Calculated properties

r2SCAN+rVV10 gives GdMgAu2 [Fm-3m] a cell volume per atom of 21 Å³ per atom.
r2SCAN+rVV10 with independent particles and HSE06's gap, at long wavelengths gives monoclinic KSbSe2 [C2/c] (gap: HSE06, wavelength: 589, thickness: 500) a static refractive index in the independent-particle approximation of 2.62 and a long-wavelength birefringence in the independent-particle approximation of 0.683.
r2SCAN+U gives monoclinic Fe3CrO6 [C2] a magnetic moment per atom of 0.2 μB/atom.
r2SCAN+rVV10 gives KLaVO4 [P4/nmm] a volumetric mass density of 4.84 g/cm³, a signed distance to the hull of all other phases (positive above) of 100 meV per atom and a cohesive energy of 6.02 eV atom⁻¹.
DD-r2SCANH with spin-orbit coupling predicts that rhombohedral LiLuO2 [R-3m] has a DD-r²SCANH E_g(min. direct) − E_g(fundamental) of 0.41 eV.
r2SCAN predicts that TlZrF6 [Fm-3m] has a maximum magnetic moment on an individual atom of 0.25 μB, a magnetisation μ_0M of 0.00 T and an energy of the lowest non-ferromagnetic order relative to the ferromagnetic state of -27.3 meV per magnetic atom.
r2SCAN predicts that monoclinic RbXeF5 [Cm] has a magnetic moment per atom of 0.0 μB/atom.
In the lab, SrCoO2.5 (Ima2) shows an ordered moment of 3.12 μB (for Co, give or take 0.13, the larger of two, on the octahedral site, at 10 K, by neutron diffraction, on a powder). r2SCAN+U gives orthorhombic Sr2Co2O5 [Pmmm] a maximum magnetic moment on an individual atom of 2.75 μB, a magnetisation μ_0M of 0.00 T and an energy of the lowest non-ferromagnetic order relative to the ferromagnetic state of -275 meV per magnetic atom.
r2SCAN+rVV10 predicts that rhombohedral RbMoBr6 [R-3m] has a volumetric mass density of 4.33 g/cm³, a signed distance to the hull of all other phases (positive above) of 31 meV per atom and a cohesive energy of 2.90 eV atom⁻¹.
r2SCAN+U gives orthorhombic Li5Fe3O8 [F222] a magnetic moment per atom of 0.0 μB/atom.
r2SCAN predicts that monoclinic BaAl2O(BO3)2 [C2] (spin polarization neglected) has a shear modulus of 18 GPa and a Young's modulus (Y) of 47 GPa.
r2SCAN+U predicts that orthorhombic U5O13 [Pbcm] has an enthalpy of formation of -3.4 eV atom⁻¹.
r2SCAN predicts that rhombohedral CuMn2SbO6 [R3] has a maximum magnetic moment on an individual atom of 4.02 μB, a magnetisation μ_0M of 0.84 T and an energy of the lowest non-ferromagnetic order relative to the ferromagnetic state of 0.0 meV per magnetic atom.
r2SCAN gives monoclinic KCoS2 [P21/c] an enthalpy of formation of -0.8 eV atom⁻¹.
PBE gives orthorhombic La3Pd4Zn4 [Immm] a cell volume per atom of 21 Å³ per atom.
HSE06 gives monoclinic Li2GeWO6 [C2] a calculated minimum vertical gap between the valence and conduction bands of 4.12 eV.
HSE06 predicts that Sr2MnRuO6 [I4/m] has a calculated VBM–CBM gap of 1.0 eV.
r2SCAN gives rhombohedral LiSr2F4 [R3m] a magnetic moment per atom of 0.0 μB/atom.
r2SCAN+rVV10 predicts that anti-Ruddlesden-Popper Ba4Bi2O has a calculated VBM–CBM gap of 0.8 eV.
r2SCAN gives Na6Sn2S7 [C2/c] a magnetic moment per atom of 0.0 μB/atom.
Experiment gives ZnGeN2 (Pna21) a band gap of 3.4 eV (photoluminescence). HISS predicts that orthorhombic zinc germanium nitride has a calculated electronic band gap at the HISS level of 4.07 eV and an offset of the lowest direct gap above the band gap calculated with HISS of 0.00 eV.
r2SCAN gives rhombohedral PbF4 (lead tetrafluoride) [R-3] a magnetic moment per atom of 0.0 μB/atom.
r2SCAN+rVV10 predicts that tetragonal CsPb2Br5 [P4/mbm] has a magnetic moment per atom of 0.0 μB/atom.
r2SCAN+U gives LiMn3O6 [C2/m] a volumetric mass density of 4.15 g/cm³ and a signed distance to the hull of all other phases (positive above) of 41 meV per atom.